DFT results

We ran DFT (PBEsol) on zirconium titanium tantalum nitride (Zr4TiTaN6) (Amm2, No. 38) (biaxially strained by +2% in the (100) plane, cell otherwise fixed) and found that its calculated band gap is 0.00 eV.
We ran SevenNet-0 (machine-learned potential) on cesium molybdenum iodide (Cs2MoI6) (P-3m1, No. 164) and found that its volume is 48.2 Å³ per atom.
When IrZn2Ge (P63/mmc) is calculated with MACE-MPA-0 (machine-learned potential), the elastic constant C44 is 39.12 GPa, the Poisson's ratio (Hill average) is 0.375, the longitudinal speed of sound in a polycrystal is 4.279 km/s, the transverse speed of sound in a polycrystal is 1.915 km/s and the elastic Debye temperature is 256.3 K.
We ran BLYP on indium gallium arsenide (In4GaAs5) (R-3m, No. 166) and found that its calculated band gap is 0.00 eV. In the lab, Ga0.2In0.8As (alloy, F-43m) shows a band gap of 0.51 eV (film, 300 K, direct; epitaxial single crystal on (100) GaAs, n = 1e17-1e18 cm-3, electroreflectance).
We ran B1WC on In4GeP2Te (I-42m, No. 121) and found that its calculated band gap is 0.56 eV.
We ran HSE06+D3 on C18H4Cl4N4S4 (P-1) (at 1 GPa) and found that its longest distance from Cl to its first shell of neighbours is 1.705 Å and its change in volume is -7.102 %.
We ran SevenNet-0 (machine-learned potential) on barium manganese osmium oxide (BaMnOsO6) (P312, No. 149) and found that its elastic constant C44 is 26.90 GPa, its Poisson's ratio (Hill average) is 0.349, its longitudinal speed of sound in a polycrystal is 4.491 km/s, its transverse speed of sound in a polycrystal is 2.162 km/s and its elastic Debye temperature is 292.2 K.
We ran PET-OMat-S (machine-learned potential) on Mn2FeNi2CoAl2 (P-4m2, No. 115) (fixed Mn2FeIr2CoAl2 cell) and found that its shear modulus (Hill average) is 70.07 GPa, its Young's modulus (Hill average) is 173.7 GPa, its elastic constant C11 is 226.3 GPa, its elastic constant C12 is 22.64 GPa, its elastic constant C13 is 84.59 GPa and its elastic constant C33 is 164.7 GPa.
When BaPt2Sb2 (I4/mmm) is calculated with DFT (LDA), the density of states within about 0.2 eV of the Fermi level is 0.420 states/eV per atom.
We ran DFT (r2SCAN) on platinum nickel silicide (PtNi5Si6) (Pmm2, No. 25) and found that its lowest optical phonon at the zone centre (negative if imaginary) is 76.95 cm⁻¹.
When BaIrIn2 (Cmcm) is calculated with DFT (r2SCAN), the lattice constant a is 4.490 Å, the lattice constant b is 11.64 Å, the lattice constant c is 8.054 Å, the density is 8.822 g/cm³, the mean distance to the nearest neighbour is 2.884 Å and the shortest distance from In to its first shell of neighbours is 2.800 Å. Experiment gives it a = 4.433, b = 11.513, c = 8.06 Å (diffraction, on the paper's own axes).
When CaRh3Sn2 (P6/mmm) is calculated with hybrid DFT (HSE06), the volume is 19.7 Å³ per atom.
When intermetallic CdScAu (P-62m, No. 189) is calculated with hybrid DFT (HSE06), the volume is 20.1 Å³ per atom.
When titanium manganese selenide (TiMn2Se6) (P-3m1, No. 164) (external pressure of 4 GPa) is calculated with PBEsol+SOC, the magnetic moment is 0.61 μB per atom.
We ran r2SCAN+rVV10 on VMo2PtS8 (P2/m) and found that its density is 5.272 g/cm³, its mean distance to the nearest neighbour is 2.400 Å, its lattice constant a is 5.766 Å, its lattice constant b is 3.329 Å, its lattice constant c is 11.40 Å and its β of the conventional cell is 90.29 °.
We ran DFT (r2SCAN) on Cu2Pb2PBi3 (C2, No. 5) and found that its mean distance from the Pb site to its first shell of neighbours is 2.653 Å.